PBE predicts that Y₂AsPO₈ (space group No. 119) has a ΔHf of -2.68 eV/atom.
In the lab, ZrTiO4 (alloy, Pbcn) shows a formation enthalpy of -2024 kJ/mol, or -3.496 eV/atom (298.15 K, oxide-melt solution calorimetry). PBEsol gives ordered Zr₀.₅Ti₀.₅O₂ (space group No. 141) a ΔHf of -3.27 eV/atom.